DFT results

Al2Ga3NP4 (No. 5)
functional: DFT-PBEsol
V/N: 17.9 Å3/atom

half-Heusler HfRhAs (No. 216)
functional: DFT (LDA)
V/N: 17.8 Å3/atom

NaBa3N (P63/mmc)
functional: DFT-PBEsol
V/N: 40.9 Å3/atom

Sr2SnO4 (strontium orthostannate) (No. 64)
functional: SevenNet-l3i5 (machine-learned potential)
V/N: 15.4 Å3/atom

SnGe3Se3Te (Cm)
functional: DFT-PBEsol
V/N: 24.0 Å3/atom

Ir4RhAl5 (P4/mmm)
functional: PET-OMat-S (machine-learned potential)
V/N: 13.7 Å3/atom

C15 NbCr2 (No. 227)
functional: HSE12s
V/N: 13.4 Å3/atom
experiment: volume 14.13 Å³/atom (diffraction)

MgCd3S3Se (No. 156)
functional: DFT-r2SCAN
V/N: 25.6 Å3/atom

Sr4AlGaTe8 (No. 6)
functional: DFT-PBEsol
V/N: 32.4 Å3/atom

Sr3AuIn3Ge2 (P-62m)
functional: DFT-PBEsol
V/N: 25.3 Å3/atom

Si5C3 (No. 121)
functional: PET-OMAD-S+D3(BJ) (machine-learned potential)
V/N: 12.1 Å3/atom

MgHfPt2SbAs (No. 43)
functional: DFT-PBEsol
V/N: 19.9 Å3/atom

Ce3UB3C5 (No. 25)
functional: DFT-PBEsol
V/N: 12.4 Å3/atom

Hf2Sb (Fmmm)
functional: PET-MAD-S 1.6 (machine-learned potential)
V/N: 21.9 Å3/atom

CdHg2S3 (No. 9)
functional: DFT-PBEsol
V/N: 25.3 Å3/atom

Li2ZnSiSe2Te2 (No. 5)
functional: DFT-HSE06
V/N: 25.4 Å3/atom

Cd2Sn2S3Te (No. 99)
functional: SevenNet-l3i5 (machine-learned potential)
V/N: 25.5 Å3/atom

Cd5HgSe6 (P31m)
functional: DFT-r2SCAN
V/N: 29.1 Å3/atom

Sc2InS (No. 160)
functional: DFT-PBEsol
V/N: 20.3 Å3/atom

Pb2MgGeS4 (Pmm2)
functional: DFT-HSE06
V/N: 22.8 Å3/atom

ordered Si2Se0.5S0.5 (No. 2)
functional: BEEF-vdW
V/N: 23.6 Å3/atom

LaN2 (No. 225)
functional: PET-OMAD-S (machine-learned potential)
V/N: 15.6 Å3/atom

AgCu2Al (Pmmn)
functional: DFT-r2SCAN
V/N: 13.6 Å3/atom

Cu4Si (No. 87)
functional: DFT (LDA)
V/N: 11.1 Å3/atom

Cd3Y3Au2Ag (No. 189)
functional: HSEsol+SOC
V/N: 22.0 Å3/atom

Sr2CaIn4O9 (No. 155)
functional: SevenNet-0+D3(BJ) (machine-learned potential)
V/N: 14.6 Å3/atom

CdMg2ZnS4 (No. 5)
functional: DFT-PBEsol
V/N: 22.2 Å3/atom

SrScAgSe3 (No. 63)
functional: DFT-PBEsol
V/N: 23.2 Å3/atom

MgHg2Zn2Te5 (No. 44)
functional: SevenNet-0 (machine-learned potential)
V/N: 33.3 Å3/atom

Ti5Ru4Al (P4/mmm)
functional: MACE-MPA-0 (machine-learned potential)
V/N: 14.9 Å3/atom

Mg5STe3Se (No. 8)
functional: PET-MAD-S 1.6 (machine-learned potential)
V/N: 29.7 Å3/atom

Li12BiSb3 (No. 44)
functional: SevenNet-l3i5 (machine-learned potential)
V/N: 20.3 Å3/atom